Computed values

crystal	symmetry	system	observed	method	remark	result
full-Heusler VCo2Sn	-	-	-	DFT-LDA	-	near-Fermi-level density of states (DOS, window half-width ≈ 0.2 eV) 1.484 states/eV per atom; Fermi velocity averaged over the Fermi surface 1.453 10⁵ m/s; spin polarization near the Fermi level 13.39 %; maximum spin magnetic moment on a single atom 0.852 Bohr magnetons
CaSnZn2O4	Pmm2	-	-	revM06	-	calculated bandgap 3.7 eV
Ti3NbNi2	P4/mmm	-	-	PET-OMat-S (machine-learned potential)	-	V/N 15 Å³ per atom
MoS2	R-3m	-	-	MS0	-	near-Fermi-level density of states (DOS, window half-width ≈ 0.2 eV) 0.449 states/eV per atom; Fermi velocity averaged over the Fermi surface 3.534 10⁵ m/s
T′-type La3Ni2O6	-	-	a = 3.969, c = 19.315 Å (298 K, diffraction)	r2SCAN meta-GGA	-	length of lattice vector a 3.933 Å; lattice parameter c 19.50 Å; density 6.939 g/cm³; average nearest-neighbor distance ⟨dNN⟩ 2.160 Å; shortest bond length from La to its first coordination sphere 2.353 Å; longest center-to-vertex distance in the La coordination polyhedron 2.554 Å
Ir7Ni5	Pmm2, #25	on the lattice of Co7Ni5	-	HSE06 hybrid DFT	-	near-Fermi-level density of states (DOS, window half-width ≈ 0.4 eV) 0.732 states/eV per atom
NiAgRh3	Cm, #8	-	-	MACE-MPA-0 (machine-learned potential)	without LO-TO splitting	highest Γ-point phonon frequency 196 cm-1
BaAg2ZrTeS2Se	P1	-	-	r2SCAN meta-GGA	doubtful	effective mass of electrons 1.09 m₀
Pt6AlIn	P4/mmm	P4/mmm order with 33% unlike pairs	-	r2SCAN meta-GGA	-	near-Fermi-level density of states (DOS, window half-width ≈ 0.4 eV) 0.606 states/eV per atom; energy relative to the ordered Fm-3m structure -23.59 meV/atom
NaAgSe	Cmme, #67	-	-	N12	-	Debye temperature from elastic constants 126.5 K
TiMoCN	P4/mmm, #123	-	-	DFT-LDA	-	calculated bandgap 0.0 eV
Li2MnSnSe4	I-4, #82	+1.5% biaxial strain in the (110) plane	-	r2SCAN meta-GGA	-	magnetization M 0.0 Bohr magnetons per atom
PdN2F14	I4/m, #87	+1.5% biaxial strain in the (001) plane	-	HSE06+D3	-	calculated bandgap 4.7 eV
wurtzite AlP	P63mc, #186	-0.75% biaxial strain in the (0001) plane	unstrained AlP (F-43m): static permittivity 9.8 (300 K)	DFT (PBEsol)	-	εs 11
HgZnSeTe	Cc	-	-	r2SCANh	-	calculated bandgap 0.9 eV
WSeTe	C2/m, #12	C2/m order with 65% unlike pairs	-	rev-vdW-DF2	-	V/N 23 Å³ per atom
TaMo6Cr	Cmmm	-	-	SevenNet-0 (machine-learned potential)	-	V/N 16 Å³ per atom
Hf3TiC2S2	P-3m1, #164	P-3m1 order with 5% unlike pairs	-	DFT-LDA	-	near-Fermi-level density of states (DOS, window half-width ≈ 0.4 eV) 0.228 states/eV per atom
CaTiH4	R-3m, #166	-	-	HISS	without LO-TO splitting	highest Γ-point phonon frequency 1525 cm-1
Ba2ZnF6	I4/mmm, #139	-	-	HSE06+BSE	-	ground-state direct-exciton binding energy 1.649 eV; energy of the lowest optically active exciton 7.141 eV; strong-absorption edge at α = 10 × 10⁴ cm⁻¹ 6.931 eV; power reflection coefficient at 589 nm 5.616 %; refractive index n (λ = 589 nm) 1.621
Mn6GaGe	P4/mmm, #123	+2% biaxial strain in the (100) plane, other dimensions held	-	r2SCAN meta-GGA	-	near-Fermi-level density of states (DOS, window half-width ≈ 0.2 eV) 0.850 states/eV per atom; spin polarization near the Fermi level -26.58 %; maximum spin magnetic moment on a single atom 3.808 Bohr magnetons; strain energy 2.439 meV/atom; direction-averaged in-plane stress σip (positive for tension) -3.463 GPa
Li2ZnGeS4	I-42m, #121	-	Li2ZnGeS4 (Pc): volume 19.84 Å³/atom (296 K, diffraction)	r2SCAN meta-GGA	-	V/N 20 Å³ per atom
RhNi6Cu5	Immm, #71	-	-	SevenNet-l3i5 (machine-learned potential)	-	V/N 11 Å³ per atom
Hf	R-3m, #166	-	-	LAK	-	near-Fermi-level density of states (DOS, window half-width ≈ 0.2 eV) 0.830 states/eV per atom; Fermi velocity averaged over the Fermi surface 4.144 10⁵ m/s
In3AlSb4	P2/m, #10	-	-	HSE06 hybrid DFT	-	near-Fermi-level density of states (DOS, window half-width ≈ 0.2 eV) 0.496 states/eV per atom
Fe7Ni	I4/mmm, #139	-	-	DFT-LDA	-	magnetization M 1.9 Bohr magnetons per atom
Fr2NaLiS2	P-4m2	-	-	PET-MAD-S 1.6 (machine-learned potential)	-	bulk modulus 11 GPa
ZrMo3	Fm-3m, #225	-	-	r2SCAN meta-GGA	-	near-Fermi-level density of states (DOS, window half-width ≈ 0.2 eV) 0.787 states/eV per atom; Fermi velocity averaged over the Fermi surface 6.244 10⁵ m/s; GH 63.16 GPa; Young's modulus (Voigt–Reuss–Hill average) 172.5 GPa; stiffness matrix element C11 356.6 GPa; stiffness matrix element C12 141.9 GPa
Zr4TiRuN6	Amm2, #38	-	-	r2SCAN meta-GGA	-	near-Fermi-level density of states (DOS, window half-width ≈ 0.4 eV) 0.380 states/eV per atom
RbAg2PS4	I-42m, #121	-	-	DFT (PBEsol)	-	bulk modulus 46 GPa
Pb2MgSe3	Immm	+3% biaxial strain in the (001) plane	-	DD-r2SCANH	-	calculated direct gap Eg,dir 1.702 eV
β-ZnB4O7	-	-	-	DFT (PBEsol)	-	Debye temperature from elastic constants 960.7 K